MACE-MPA-0 (machine-learned potential) predicts that rock-salt PbS (ε = +1% along [110], all other strain components zero) (remark: without LO-TO splitting) has a highest phonon wavenumber at q = 0 (without LO–TO splitting) of 15 cm⁻¹. When unstrained PbS (Fm-3m) is measured, the highest zone-centre phonon is 65.04 cm⁻¹ (300 K, zone-centre TO phonon). r2SCAN meta-GGA predicts that GeTe2 (P41212) (remark: without LO-TO splitting) has a highest phonon wavenumber at q = 0 (without LO–TO splitting) of 244 cm⁻¹. r2SCAN meta-GGA predicts that LaAuPd2 (R3m, no. 160) (fixed LaAuCu2 cell) (remark: without LO-TO splitting) has a highest phonon wavenumber at q = 0 (without LO–TO splitting) of 237 cm⁻¹. r2SCAN meta-GGA gives TlPbGaH6 (P3m1) (remark: without LO-TO splitting) a highest phonon wavenumber at q = 0 (without LO–TO splitting) of 1552 cm⁻¹. DFT (PBEsol) gives ordered ZrIn0.5Al0.5 (I-4m2, no. 119) (remark: without LO-TO splitting) a highest phonon wavenumber at q = 0 (without LO–TO splitting) of 274 cm⁻¹. HSE06 hybrid DFT gives BaPd2Ga (R-3m) (remark: without LO-TO splitting) a highest phonon wavenumber at q = 0 (without LO–TO splitting) of 184 cm⁻¹. EAM (force field) gives TaNi5 (F-43m, no. 216) ([111] axis strained uniaxially by +2.4%) (remark: without LO-TO splitting) a highest phonon wavenumber at q = 0 (without LO–TO splitting) of 458 cm⁻¹. GAM gives CaCdAsH (P63mc, no. 186) ([11-20] axis strained uniaxially by +0.5%) (remark: without LO-TO splitting) a highest phonon wavenumber at q = 0 (without LO–TO splitting) of 1201 cm⁻¹. PET-OMAD-S (machine-learned potential) gives AgGeP (R3m, no. 160) (remark: without LO-TO splitting) a highest phonon wavenumber at q = 0 (without LO–TO splitting) of 415 cm⁻¹. HSE06 hybrid DFT predicts that HfCo2Ga (Fm-3m) (-3% uniaxial strain along [111]) (remark: doubtful; without LO-TO splitting) has a highest phonon wavenumber at q = 0 (without LO–TO splitting) of 235 cm⁻¹. DFT-LDA gives Rb3TeF (Pm-3m, no. 221) (under biaxial strain of +3% in the (001) plane) (remark: without LO-TO splitting) a highest phonon wavenumber at q = 0 (without LO–TO splitting) of 232 cm⁻¹. r2SCAN meta-GGA gives Cu3Si2 (C2/m) (remark: without LO-TO splitting) a highest phonon wavenumber at q = 0 (without LO–TO splitting) of 355 cm⁻¹. DFT (PBEsol) gives ordered Sr0.5Ca0.5Br2 (Cmmm, no. 65) (remark: without LO-TO splitting) a highest phonon wavenumber at q = 0 (without LO–TO splitting) of 189 cm⁻¹. MACE-MPA-0 (machine-learned potential) predicts that Pt6Ge2Si (P-62m, no. 189) (remark: without LO-TO splitting) has a highest phonon wavenumber at q = 0 (without LO–TO splitting) of 296 cm⁻¹. PET-MAD-S 1.6 (machine-learned potential) gives TiNbMoCu (F-43m, no. 216) (under biaxial strain of +1% in the (001) plane) (remark: without LO-TO splitting) a highest phonon wavenumber at q = 0 (without LO–TO splitting) of 237 cm⁻¹. HSE06 hybrid DFT predicts that TiSe2 (P42/mnm) (remark: without LO-TO splitting) has a highest phonon wavenumber at q = 0 (without LO–TO splitting) of 331 cm⁻¹.